SCC-DFTB (tight binding) predicts that monoclinic Ag in C2/m has a calculated band gap of 0.00 eV. Experimentally, Ag (Fm-3m) has a band gap of 0 eV (a metal, no gap). PBEsol predicts that the monoclinic Ge3STe2 (010) surface in Cm (slab thickness = 8.1 Å) has an electron affinity of 4.10 eV. PBE gives the (111) surface plane of awaruite (FeNi3) (slab thickness = 6.1 Å) (remark: doubtful) a spin polarisation near the Fermi level of -55.38 %. PBEsol gives the L12 GaNi3 (111) surface (slab thickness = 6.1 Å) a density of states within about 0.2 eV of the Fermi level of 1.085 states/eV per atom, a spin polarisation near the Fermi level of -47.05 % and a largest spin moment on one atom of 0.320 μB. HSEsol predicts that a (11-20) film of Ga2AsSb (about 8 Å thick ({110} on the underlying cubic axes), with P for the outermost As) has an ionization potential of 5.21 eV. MACE-MPA-0 (machine-learned potential) predicts that the orthorhombic CuBa2O3 (001) surface in Immm (slab thickness = 19.4 Å) has a surface energy of 0.42 J/m2. PBEsol gives orthorhombic Ta2AsP in Imm2 a lattice constant a of 3.352 Å, a lattice constant b of 3.393 Å, a lattice constant c of 11.46 Å, a density of 11.92 g/cm³, a mean distance to the nearest neighbour of 2.538 Å and a shortest distance between two atoms of 2.510 Å. HSE06@PBE predicts that a sheet of SnSSe in Cm (1 layer) has a calculated band gap of 1.61 eV. When SnSSe (alloy, P-3m1) is measured, the band gap is 1.59 eV (nanostructure, diffuse reflectance). PET-OMat-S (machine-learned potential) gives TiTaV2O8 in P2/m a volume of 11.0 Å³/atom. PBEsol predicts that the (11-20) surface of ReRu in R-3m (9.5 Å film) has a work function of 4.45 eV. PBE predicts that the trigonal Al3NbTi2 (10-10) surface in P-3m1 (slab thickness = 7.8 Å) (remark: doubtful: it includes the strain energy of another functional's geometry) has a surface energy of 1.84 J/m2. PBE0@PBE gives an atomically thin sheet of beta-GaSe in P6_3/mmc (1-layer slab) a calculated smallest direct gap of 3.654 eV. When bulk GaSe (P63/mmc) is measured, the smallest direct gap is 1.97 eV (powder, diffuse reflectance). PBE gives the monoclinic Al2Ni3Sb2 (010) surface in Cm (slab thickness = 7.9 Å) a calculated band gap of 0.00 eV. PBEsol predicts that the tetragonal CuTh2 (101) surface in I4/mcm (slab thickness = 6.7 Å) has a density of states within about 0.2 eV of the Fermi level of 1.405 states/eV per atom. PBE predicts that monoclinic NbTa2Ge3Si3 in C2 has a lattice constant a of 4.904 Å, a lattice constant b of 8.495 Å, a lattice constant c of 6.702 Å, a density of 9.004 g/cm³, a mean distance to the nearest neighbour of 2.632 Å and a β of the conventional cell of 90.00 °. LDA predicts that a neutral vacant Si site (Va_Si) in monoclinic GeSiN2O in P2_1 (30-atom supercell, referenced to the pure elements) (remark: doubtful: it includes the strain energy of another functional's geometry) has a formation energy of 13.36 eV. PBE predicts that tetragonal Na3KTe2 in P-4m2 has an electron effective mass of 0.24 m_e. r2SCAN+D3(BJ) gives In substituting for Hf (next to 6 S) in Hf2S3Se in P3m1 (1 in 8) a lattice constant a of 3.672 Å, a lattice constant c of 11.75 Å, a mean distance from the doped site to its 6 nearest neighbours of 2.615 Å and a change in volume per atom of -0.777 %. PBEsol predicts that orthorhombic VGeO4 in Cmmm has a formation energy of -2.08 eV/atom. PBE predicts that the (111) surface of W in Im-3m (4.6 Å film) (remark: doubtful) has a work function of 3.55 eV. As measured, it has a work function of 4.35 eV (single crystal, (111) face). r2SCAN+D3(BJ) gives an atomically thin sheet of hexagonal GaTe in P6_3/mmc (1-layer slab) an ionization potential of 5.51 eV. As measured, GaTe (C2/m) has an ionisation energy of 4.95 eV. LDA predicts that an atomically thin sheet of monoclinic AlCl3 in C2/m (number of layers: 4) has an ionization potential of 7.92 eV. PBE predicts that tetragonal Co2SiGe in P4/mmm has a density of states within about 0.4 eV of the Fermi level of 0.638 states/eV per atom, a spin polarisation near the Fermi level of -35.21 % and a largest spin moment on one atom of 0.640 μB. PBE predicts that the rocksalt ScN (001) surface (slab thickness = 11.2 Å) (remark: doubtful) has a work function of 3.56 eV.